Computed values

* hexagonal Ni7B3 (P63mc, hexagonal): r²SCAN bulk elastic modulus 244 GPa
* CaV3O7 (Pnma): r²SCAN bulk elastic modulus 59 GPa
* Li2GeTe3 (Cc): r²SCAN bulk elastic modulus 23 GPa
* rhombohedral Na4BaAs2 (R-3m, rhombohedral): r2SCAN+rVV10 bulk elastic modulus 30 GPa
* Fe4Ti2O9 (P1): r2SCAN+U bulk elastic modulus 193 GPa
* Ca3AsP2 (P-62m): r²SCAN bulk elastic modulus 54 GPa
* monoclinic zinc diarsenide: r²SCAN bulk elastic modulus 60 GPa [lab value: bulk modulus = 56 GPa]
* HfCu4Si2 (P42/mnm): r²SCAN bulk elastic modulus 162 GPa
* CaLaFeMoO6 (Pc): r2SCAN+U bulk elastic modulus 179 GPa
* monoclinic Ca4Ni2RhC5 (C2/m, monoclinic): r²SCAN bulk elastic modulus 87 GPa
* hexagonal Y2Al3Si (P6/mmm, hexagonal), non-spin-polarized: r²SCAN bulk elastic modulus 79 GPa
* spinel CdAl2O4 (Fd-3m): r²SCAN bulk elastic modulus 196 GPa
* InAlSb2 (P-4m2): r2SCAN+rVV10 bulk elastic modulus 52 GPa
* trigonal Mg2O(OH)2 (P-3m1, trigonal): r2SCAN+rVV10 bulk elastic modulus 72 GPa
* wülfingite (zinc hydroxide): r2SCAN+rVV10 bulk elastic modulus 50 GPa
* tetragonal Y2Ni4GeP3 (P4mm, tetragonal): r²SCAN bulk elastic modulus 148 GPa
* tetragonal TbIrIn5 (P4/mmm, tetragonal): r²SCAN bulk elastic modulus 84 GPa
* cubic VCo (Pm-3m, cubic): r²SCAN bulk elastic modulus 210 GPa
* tetragonal Mn7GaN2 (P4/mmm, tetragonal): r²SCAN bulk elastic modulus 121 GPa
* orthorhombic Cu3SiO4 (Cmme, orthorhombic): r2SCAN+U bulk elastic modulus 105 GPa
* Ba5Bi2O2 (P4/mmm): r2SCAN+rVV10 bulk elastic modulus 40 GPa
* tetragonal BiSc2O2 (I4/mmm, tetragonal): r²SCAN bulk elastic modulus 86 GPa
* GdScSi (I4/mmm): r²SCAN bulk elastic modulus 75 GPa
* Nd5Ru19P12 (P-62m): r²SCAN bulk elastic modulus 215 GPa
* Ba2Ru3O10 (C2/m): r²SCAN bulk elastic modulus 64 GPa
* tetragonal Au2RhSn (P4/mmm, tetragonal): r²SCAN bulk elastic modulus 160 GPa
* hexagonal Ta5N6 (P63/mcm, hexagonal): r²SCAN bulk elastic modulus 309 GPa [lab value: bulk modulus = 287 GPa (powder, synchrotron XRD in a diamond anvil cell to 41 GPa)]
* NiAs-type scandium monotelluride: r2SCAN+D4 bulk elastic modulus 69 GPa
* hexagonal Mn2ZnC (P63/mmc, hexagonal): r²SCAN bulk elastic modulus 140 GPa
* KSrP (Pnma): r²SCAN bulk elastic modulus 27 GPa
* RbLiHgS2 (I-4m2): r²SCAN bulk elastic modulus 28 GPa
* cubic Rh2MnAl (Fm-3m, cubic): r²SCAN bulk elastic modulus 198 GPa